Computed values

NaCo5S8 (C2/m) was studied in HSE06, where its theoretical E<sub>g</sub> equals 1.13 eV.
Within HSE06, AuIn<sub>4</sub>S<sub>3</sub> (Pmmn) is found to have a theoretical E<sub>g</sub> of 0.00 eV.
Within r2SCAN, double perovskite Sr<sub>2</sub>YbIrO<sub>6</sub> is found to have a theoretical E<sub>g</sub> of 0.00 eV.
Within HSE06, K<sub>2</sub>NaVS<sub>4</sub> (Pmn2<sub>1</sub>) is found to have a theoretical E<sub>g</sub> of 2.41 eV.
Mg<sub>4</sub>Sc<sub>3</sub>Si<sub>8</sub>O<sub>24</sub> (P2) was studied in HSE06, where its theoretical E<sub>g</sub> equals 0.00 eV.
Within HSE06, YScRuO6 (P-31c) is found to have a theoretical E<sub>g</sub> of 0.30 eV.
Within r2SCAN+rVV10, Al<sub>2</sub>PuCl<sub>8</sub> (C2/c) is found to have a theoretical E<sub>g</sub> of 0.72 eV.
Within r2SCAN, La2ZrRh4Ge3 (P-4m2) is found to have a theoretical E<sub>g</sub> of 0.00 eV.
Within HSE06, Hg<sub>2</sub>CdSeS<sub>2</sub> (Cmc2<sub>1</sub>) is found to have a theoretical E<sub>g</sub> of 0.83 eV.
C8H10CuN8O6 (P-1) was studied in HSE06, where its theoretical E<sub>g</sub> equals 3.28 eV.
Within HSE06, Rb<sub>2</sub>LiGdI<sub>6</sub> (Fm-3m) is found to have a theoretical E<sub>g</sub> of 3.77 eV.
Ba<sub>2</sub>Ti<sub>3</sub>Se<sub>8</sub> (C2/m) was studied in r2SCAN+rVV10, where its theoretical E<sub>g</sub> equals 0.56 eV.
CsCu<sub>2</sub>SbCl<sub>6</sub> (R-3) was studied in HSE06, where its theoretical E<sub>g</sub> equals 3.32 eV.
Tl2HgCl3F (Immm) was studied in HSE06, where its theoretical E<sub>g</sub> equals 2.60 eV.
TlSbP<sub>2</sub>S<sub>6</sub> (P2<sub>1</sub>) was studied in HSE06, where its theoretical E<sub>g</sub> equals 2.63 eV. In the lab, it shows a band gap of 2.34 eV (powder, diffuse reflectance).
Within HSE06, VFe2Co (F-43m) is found to have a theoretical E<sub>g</sub> of 0.00 eV.